DFT results

Experimentally, Ba3Lu4O9 (R3) has a band gap of 5.64 eV (powder, diffuse reflectance). At the PBEsol level, Ba$_{3}$Lu$_{4}$O$_{9}$ (space group R3) shows a calculated direct band gap of 3.424 eV.
According to HSE06, tetragonal zirconium oxide sulfide (space group P4/nmm) has a calculated direct band gap of 1.674 eV.